Calculated properties

rev-vdW-DF2 run on V6PdPt (No. 115), 2 + 2 superlattice finished: density of states within about 0.4 eV of the Fermi level = 1.273 states/eV per atom
r²SCAN run on Nb5RuSiGe (Pmm2), 1 + 1 superlattice finished: mean distance from Si to its 12 nearest neighbours = 2.819 Å
DFT-LDA run on AlB2-type HfB2 (No. 191) finished: bulk modulus = 283 GPa; vs experiment: bulk modulus = 282 GPa (powder, radial X-ray diffraction under pressure)
GGA-PBEsol run on Mg2Sn2SbPAs2 (P1), 2 + 2 superlattice finished: electron effective mass = 0.06 electron masses
SevenNet-l3i5 (machine-learned potential) run on YLuBi2O8 (No. 5), 1 + 1 superlattice finished: shear modulus (Hill average) = 50.89 GPa, Young's modulus (Hill average) = 133.1 GPa, highest zone-centre vibration of the computed cell = 603.7 cm⁻¹, Poisson's ratio (Hill average) = 0.308, longitudinal speed of sound in a polycrystal = 4.673 km/s, transverse speed of sound in a polycrystal = 2.463 km/s
SevenNet-0 (machine-learned potential) run on Cr3Cu (Pm-3n) finished: volume = 11.5 Å³ per atom
r²SCAN run on SrMg2As2 (I4/mmm) finished: calculated band gap = 0.89 eV
HSE run on Mo2NiPt (Pmm2), 3 + 3 superlattice finished: formation energy = -0.09 eV per atom
WC run on TaRh (No. 51) finished: density of states within about 0.4 eV of the Fermi level = 0.910 states/eV per atom
PET-OMat-S (machine-learned potential) run on MgPd3 (Pmmn) finished: formation energy = -0.48 eV per atom
HSE run on Hf2Ru2SiGe (P-6m2), 2 + 2 superlattice finished: density of states within about 0.4 eV of the Fermi level = 0.449 states/eV per atom
GGA-PBEsol run on Ba2MoWO8 (No. 82), 1 + 1 superlattice finished: volume = 16.5 Å³ per atom